Calculated properties

* ScZr2Br2Cl5 (C2): hybrid DFT (HSE06) theoretical band gap 0.70 eV
* MnFeCoGe (F-43m): DFT (PBE) total magnetic moment per atom 1.00 μB/atom; vs experimental value: saturation moment per atom = 1.05 μB (polycrystal, 3 K, vibrating sample magnetometry)
* orthorhombic VCuLiO4: DFT (r2SCAN) total magnetic moment per atom 0.00 μB/atom; vs experimental value: saturation moment per atom = 0.1643 μB (single crystal, in a saturating field, along c, 1.3 K, pulsed-field magnetisation)
* NaBF4 (I41/a, #88): DFT (r2SCAN) theoretical direct gap Eg^dir 9.18 eV
* NaTl2MnF6 (I4/mmm): r²SCAN+U theoretical band gap 1.74 eV
* LiBe4Zn (F-43m): DFT (r2SCAN) G-modulus 101.6 GPa, Young's modulus 225 GPa
* Cs2RbYF6 (Fm-3m): DFT (r2SCAN) calculated density 4.09 g/cm³, decomposition energy ΔEd (compound minus competing phases) -2 meV per atom, cohesive energy per atom 4.72 eV/atom
* Hf4ZnC2N (R-3m): DFT (r2SCAN) volume per atom 13.9 A^3/atom
* Pt8Co2As (P4/mmm, #123): DFT (r2SCAN) total magnetic moment per atom 0.00 μB/atom
* WLu2O6 (P-31c, #163): DFT (r2SCAN) calculated density 9.01 g/cm³, cohesive energy per atom 6.93 eV/atom
* AgHS (P213): DFT (r2SCAN) formation energy per atom -0.10 eV/atom
* fluorite CaF2: DFT (PBE) theoretical direct gap Eg^dir 7.39 eV; vs experimental value: smallest direct gap = 12.1 eV (far-UV reflectance)
* ScMnNa3O3F2 (P3m1, #156): r²SCAN+U total magnetic moment per atom 0.00 μB/atom
* Li2SrAuSb (I4mm): DFT (r2SCAN) total magnetic moment per atom 0.00 μB/atom
* Heusler GaMnCo2 (Fm-3m, #225): DFT (r2SCAN) incompressibility 194 GPa
* SiH2Te (P21/c, #14): r²SCAN+D4 total magnetic moment per atom 0.00 μB/atom